At the DFT-PBEsol level, antifluorite K2Se (pressure: 2 GPa) shows a cell length a of 7.358 Å, a density ρ of 2.621 g/cm^3, an average nearest-neighbor distance of 3.186 Å, a d_min(K–first shell) of 3.186 Å, a largest K–ligand distance in the first coordination shell of 3.186 Å and a volumetric change of -8.704 %. When K2Se (antifluorite, Fm-3m) at ambient pressure is measured, a = 7.692 Å. When K2Se (cubic, Fm-3m) at ambient pressure is measured, the density is 2.29 g/cm³ (298 K).
At the DFT (r2SCAN) level, BrKO3 [#160] ((0001) biaxial strain, ε = +3.6%) shows a cell length a of 6.170 Å, a density ρ of 3.215 g/cm^3, an average nearest-neighbor distance of 1.927 Å, a d_min(K–first shell) of 2.941 Å, a largest K–ligand distance in the first coordination shell of 3.136 Å and a strain along the (0001) plane normal of -4.215 %. When unstrained BrKO3 (R3m) is measured, a = 6.011, c = 8.152 Å and the density is 3270 kg/m³ (291 K).
According to DFT-PBEsol, GeMgN2 [#166] ((0001) biaxial strain, ε = -1.5%) has a cell length a of 2.921 Å, a c of 14.98 Å, a density ρ of 5.623 g/cm^3, an average nearest-neighbor distance of 2.061 Å, a d_min(Ge–first shell) of 2.022 Å and a largest Ge–ligand distance in the first coordination shell of 2.022 Å. In the lab, unstrained GeMgN2 (Pna21) shows a density of 4.41 g/cm³ (X-ray density, X-ray powder diffraction).
At the DFT (r2SCAN) level, AlGeNa [#129] shows a cell length a of 4.147 Å, a c of 7.353 Å, a density ρ of 3.220 g/cm^3 and an average nearest-neighbor distance of 2.776 Å. In the lab, it shows a = 4.164, c = 7.427 Å (diffraction).
At the DFT-PBEsol level, C15 Mo2Zr shows a cell length a of 7.530 Å, a density ρ of 8.808 g/cm^3 and an average nearest-neighbor distance of 2.816 Å. In experiments on Mo2Zr (Fd-3m), a = 7.59 Å (C15 Laves, polycrystal) and the density is 8605 kg/m³ (C15 Laves, polycrystal, theoretical density from lattice constant, XRD).
According to DFT-PBEsol, Cu2La [#191] (+2.4% axial strain in the [0001] direction) has a cell length a of 4.246 Å, a c of 3.840 Å, a density ρ of 7.368 g/cm^3, an average nearest-neighbor distance of 2.672 Å, a d_min(Cu–first shell) of 2.451 Å and a largest Cu–ligand distance in the first coordination shell of 2.451 Å. Experimentally, unstrained Cu2La (P6/mmm) has a = 4.346, c = 3.82 Å (300 K, powder X-ray diffraction).
At the DFT-PBEsol level, AlB2-type B2Ta (-3.6% axial strain in the [11-20] direction) shows a cell length a of 3.066 Å, a c of 3.337 Å, a density ρ of 12.64 g/cm^3, an average nearest-neighbor distance of 1.960 Å, a d_min(Ta–first shell) of 2.406 Å and a largest Ta–ligand distance in the first coordination shell of 2.446 Å. Measurements on unstrained B2Ta (C32 (AlB2 type), P6/mmm) find a = 3.098, c = 3.225 Å. Measurements on unstrained B2Ta (P6/mmm) find a density of 12.6 g/cm³ (298 K).
At the DFT-PBEsol level, NiB [Cmcm] (at 12 GPa) shows a cell length a of 2.844 Å, a b of 7.233 Å, a c of 2.932 Å, a density ρ of 7.654 g/cm^3, an average nearest-neighbor distance of 1.913 Å and a d_min(Ni–first shell) of 2.054 Å. Experimentally, NiB (CrB type, Cmcm) at ambient pressure has a density of 7.13 g/cm³. Experimentally, NiB (oC8, Cmcm) has a = 2.93 Å (on the paper's own axes).
According to DFT-PBEsol, CMoV [#119] has a cell length a of 4.155 Å, a c of 8.065 Å, a density ρ of 7.582 g/cm^3 and an average nearest-neighbor distance of 1.994 Å.
According to PBE+D3(BJ), 2H-S2Sn [#164] ((0001) biaxial strain, ε = -0.8%) has a cell length a of 3.639 Å, a c of 5.822 Å, a density ρ of 4.548 g/cm^3, an average nearest-neighbor distance of 2.575 Å, a d_min(S–first shell) of 2.575 Å and a largest S–ligand distance in the first coordination shell of 2.575 Å. When unstrained S2Sn (berndtite, P-3m1) is measured, the density is 4.5 g/cm³ (synthetic). When unstrained S2Sn (hexagonal, P-3m1) is measured, a = 3.65, c = 5.88 Å.
At the DFT-PBEsol level, ordered In0.5Ga0.5P [#156] (+2.4% axial strain in the [0001] direction) shows a cell length a of 3.965 Å, a c of 6.750 Å, a density ρ of 4.455 g/cm^3, an average nearest-neighbor distance of 2.423 Å, a d_min(Ga–first shell) of 2.387 Å and a largest Ga–ligand distance in the first coordination shell of 2.418 Å.
According to DFT-PBEsol, ordered In0.5Ga0.5N [#160] (+1.5% axial strain in the [0001] direction) has a cell length a of 3.335 Å, a c of 16.77 Å, a density ρ of 6.553 g/cm^3, an average nearest-neighbor distance of 2.000 Å, a d_min(Ga–first shell) of 1.934 Å and a largest Ga–ligand distance in the first coordination shell of 2.023 Å.